DFT results

Crystal  Space group  System  experiment  Theory  Remark  Result
SnZrSe$_4$  P-3m1, No. 164  -  -  r2SCAN+rVV10  -  magnetic moment 0.00 μB/atom
Gd$_2$GeO$_5$  P2$_1$/c, No. 14  -  -  r2SCAN  -  bulk modulus 114 GPa
BeHg$_4$Se$_5$  I-4, No. 82  start: HSE06  -  G0W0@HSE06  -  least direct gap by G0W0 from HSE06 0.84 eV; excess of the least direct gap over the band gap by G0W0 from HSE06 0.00 eV
GaZnAgTe$_3$  I-42d, No. 122  neutral missing Ag atom (VAg), at the Ag-rich extreme  -  r2SCAN+rVV10  -  formation energy 0.47 eV
GaAg$_2$BO$_4$  I-4, No. 82  -  -  r2SCAN  -  shear modulus 34 GPa; Young's modulus 94 GPa
Y3SiN2  P63/mmc  -  -  r2SCAN+rVV10, harmonic  -  lowest optical phonon at Γ (negative if imaginary) by r2SCAN 57 cm⁻¹; highest phonon at Γ without the LO shift by r2SCAN 491 cm⁻¹; lowest phonon among the waves that double the cell (negative if imaginary) by r2SCAN -79 cm⁻¹; most imaginary phonon (negative, or 0 if there is none) by r2SCAN -79 cm⁻¹; top of the phonon spectrum by r2SCAN 501 cm⁻¹
wolframite-type MoMnO$_4$  -  -  -  r2SCAN  -  shear modulus 49 GPa; Young's modulus 131 GPa
Ti$_3$Pr$_2$O$_8$Cl$_2$  Pbcn, No. 60  -  -  HSE06  4f levels left out  computed least direct gap 4.71 eV; computed band gap with spin-orbit coupling 4.70 eV
(100) RhSbSe surface  P2$_1$3, No. 198  -  -  r2SCAN+rVV10  -  surface energy 1.23 J/m2
trirutile-type MgBi$_2$O$_6$  -  -  -  r2SCAN+U  -  magnetic moment 0.00 μB/atom
InAg$_4$Mg  C2/m, No. 12  -  -  r2SCAN  -  shear modulus 19 GPa; Young's modulus 52 GPa
SnSe2  I4/mcm  (213) surface  SnSe2 (1T (CdI2-type), P-3m1): work function 5.35 eV (film, (001) face, UPS)  r2SCAN+rVV10  -  work function 4.93 eV